Formula  Space group  System  Theory  Volume [Å³ per atom]  measured
TaTi₂Co₈Ni  Pmm2  -  MACE-MPA-0 (machine-learned potential)  11.9  -
CoRh  P4/mmm  at 6 GPa  RPBE  12.5  -
NdV₈Pd₄  I4/mmm  -  DFT (PBE)  15.8  -
RhCu  R-3m  -  DFT (PBE)  13.2  -
TaVCN  P31m  -  PET-OMAD-S (machine-learned potential)  9.8  -
ScB₅N₆  P3m1  -  DFT (PBE)  7.1  -
ordered SnS₀.₅Se₀.₅  R-3m  -  PET-MAD-S 1.6 (machine-learned potential)  26.0  -
GeCSe4  C2/m  -  DFT (PBEsol)  26.4  -
NaHSeO₄  P2₁/c  uniaxial strain ∥ [001]: +2.4%  SevenNet-0+D3(BJ) (machine-learned potential)  13.2  unstrained NaHSeO4 (P21/c): volume 13.01 Å³/atom (diffraction)
Au₂AlPbO₄  P-6m2  (0001)-plane biaxial strain: +1%  DFT (PBE)  14.4  -
ordered Ga₀.₅In₁.₅O₃  R3  -  PET-MAD-S 1.6 (machine-learned potential)  11.9  -
AuCuSn8  C222  -0.5% biaxial strain in the (001) plane  DFT (PBE)  25.2  -
Hf₂PtNiGe₂  P-4m2  (001)-plane biaxial strain: +1%  DFT (PBE)  18.4  -
HgFeAl4Se8  F-43m  +0.75% biaxial strain in the (001) plane  DFT (PBEsol)  21.9  -
SnGeC14  P-4m2  -  DFT (PBE)  7.7  -
CaMgSi  Pnma  -1.5% biaxial strain in the (001) plane  DFT (PBEsol)  21.9  unstrained CaMgSi (Pnma): volume 22.68 Å³/atom (100 K, diffraction)
MgHfSb2  R-3m  -  r²SCAN+rVV10  25.2  -
cubic CoSe2  Pa-3  -1% uniaxial strain along [111]  DFT (PBEsol)  15.7  unstrained CoSe2 (Pa-3): volume 16.76 Å³/atom (diffraction)
rock-salt MgO  -  (001)-plane biaxial strain: +1.2%  PET-OMAD-S+D3(BJ) (machine-learned potential)  9.3  unstrained MgO (Fm-3m): volume 9.34 Å³/atom (296 K, diffraction)
Ge₇Si₅  Cm  -  MACE-MPA-0 (machine-learned potential)  22.1  -
Au2Na  Fd-3m  -  DFT (PBEsol)  20.1  volume 20.16 Å³/atom (diffraction)
In₂GaP₂As  P3m1  -  LAK  25.8  -
B2 RuHf  -  -  LAK  17.5  volume 16.77 Å³/atom (diffraction)
Al₄NSb₃  P-4m2  -  DFT-LDA  22.3  -